Formula; Space group; Method; Remark; Result; experimental value
LaAgRb2Br6; Fm-3m, #225; DFT-HSE06; -; computed energy band gap 4.42 eV; -
NiZr2Si2; C2/m, #12; DFT-r2SCAN; -; incompressibility 164 GPa; -
Al2C3N6; C2/m, #12; r2SCAN+D4; -; formation energy -0.54 eV atom⁻¹; -
Ir4YB4; P42/n, #86; DFT-r2SCAN; -; formation energy -0.62 eV atom⁻¹; -
ordered Ta0.75Nb0.25O2; C2, #5; DFT-r2SCAN; -; "shear modulus G 115 GPa; E-modulus 296 GPa"; -
V2SiO4; Pnma, #62; r2SCAN+U; the magnetic order is undecided; total magnetic moment per atom 0.00 μ_B/atom; -
Eu2HF3; P4/nmm, #129; DFT-r2SCAN; -; "ρ 6.27 g/cc; formation energy ΔEcp relative to the most competing phases 9 meV/atom; cohesive energy (E_coh) 4.78 eV atom⁻¹; D(EF) 0.31 per eV per atom"; -
TlRbF4; P-3m1, #164; DFT-HSE06; -; computed energy band gap 4.46 eV; -
Ca5B3O9F; Cm, #8; DFT-PBE; -; volume per atom 12.9 Å^3/atom; volume = 12.59 Å³/atom (diffraction)
YbEu2As2; R-3, #148; DFT-r2SCAN; -; volume per atom 28.0 Å^3/atom; -
SrLiP; Pnma, #62; DFT-PBE; -; computed energy band gap 1.29 eV; -
BaSO4; I41/amd; DFT-r2SCAN; -; volume per atom 14.4 Å^3/atom; BaSO4 (Pnma): volume = 14.45 Å³/atom (diffraction)
LuKTe2; R-3m, #166; DFT-PBE; -; computed minimum direct band gap 2.30 eV; -
TaAlMg2O6; R3, #146; DFT-HSE06; -; formation energy -2.95 eV atom⁻¹; -
Zr4CoP; I422; DFT-r2SCAN; -; formation energy -0.69 eV atom⁻¹; -
WCrAlO6; P42nm, #102; r2SCAN+U; -; incompressibility 236 GPa; -
SrBeSiO4; P63; DD-r2SCANH with spin-orbit coupling; -; computed energy band gap 8.59 eV; -
aluminate sodalite Al6Sr4O12S; -; DFT-r2SCAN; -; computed energy band gap 3.77 eV; -
CaFeO3 (calcium ferrate(IV)); Pnma, #62; r2SCAN+U; -; "largest atomic magnetic moment 3.65 Bohr magnetons; saturation magnetic polarisation Js 0.87 T; abs(P(EF)) 100 %; E(lowest non-FM order) − E(FM) 15 meV per magnetic atom"; ordered moment = 3.5 μB (for Fe, the larger of two Fe moments, in a spiral model, at 15 K, by neutron diffraction, on a powder)
Rb2TlCrSe3; Ama2; DFT-PBE; -; "ρ 4.39 g/cc; formation energy ΔEcp relative to the most competing phases 21 meV/atom; cohesive energy (E_coh) 2.96 eV atom⁻¹"; -
WVC2; P63/mmc, #194; DFT-r2SCAN; -; volume per atom 9.8 Å^3/atom; -
Mn3Ni2F10; C2/m, #12; r2SCAN+U; -; volume per atom 12.4 Å^3/atom; -
LaCrThN4; I4mm; DFT-r2SCAN; the magnetic order is undecided; total magnetic moment per atom 0.00 μ_B/atom; -
MnCl (manganese monochloride); P21/m, #11; r2SCAN+U+rVV10; -; "largest atomic magnetic moment 4.46 Bohr magnetons; saturation magnetic polarisation Js 0.00 T; E(lowest non-FM order) − E(FM) -234.5 meV per magnetic atom"; -